DFT results

With r2SCAN+D3(BJ), we obtain for W3NbS4Te4 (space group Pm) (+2.4% biaxial strain in the (010) plane, other dimensions held) a computed Eg of 0.00 eV.

With r2SCAN+D4, we obtain for a 2D slab of ordered In0.5Ga0.5S0.5Se0.5 (remark: doubtful) an electron affinity (EA) of 4.26 eV.

With rev-vdW-DF2, we obtain for Ge2Ga2Te5 (space group P-3m1) (-1.2% biaxial strain in the (0001) plane) (remark: doubtful) a near-Fermi-level density of states (DOS, window half-width ≈ 0.2 eV) of 0.402 states/eV per atom and a total energy per atom referenced to zero strain of 2.102 meV/atom.

Calculations on zinc-blende Si0.5Sn0.5 with DFT-PBEsol yield a CBM effective mass of 0.13 m_0.

With DFT (r2SCAN), we obtain for Hf4ZrCN4 (space group Imm2) (-0.8% biaxial strain in the (001) plane) a longest C–X distance (X = first-shell neighbor) of 2.292 Å and a lattice strain perpendicular to the (001) planes of 0.508 %.

With DFT-PBEsol, we obtain for Ti3Co3Ge2Si (space group P-6) (-1% biaxial strain in the (0001) plane) a lattice strain perpendicular to the (0001) planes of 1.000 %.

Calculations on Ge2Si (space group I-4m2) (+2% biaxial strain in the (001) plane) with Tersoff (force field) yield a mean atomic volume of 22.2 Å3/atom.

With HSE06@PBE, we obtain for cristobalite-type BPO4 a computed Eg of 9.26 eV.

With SevenNet-l3i5+D3(BJ) (machine-learned potential), we obtain for ordered KCl0.5Br0.5 (space group R-3m) (-1.5% uniaxial strain along [11-20]) a mean atomic volume of 32.8 Å3/atom.

As measured, unstrained GaN (P63mc) has a volume of 11.52 Å³/atom (diffraction). Calculations on beta-GaN (+2.4% biaxial strain in the (110) plane) with GFN1-xTB (tight binding) yield a mean atomic volume of 13.3 Å3/atom.

With WC, we obtain for Ba2ZrSnO6 (space group P4/mmm) (+3% uniaxial strain along [001]) a CBM effective mass of 0.30 m_0.

With DFT (LDA), we obtain for Ba2ScGaO4F2 (space group I4/mmm) (-0.5% biaxial strain in the (110) plane) (remark: doubtful) a hole eff. mass (directional harmonic avg.) of 1.085 m_0.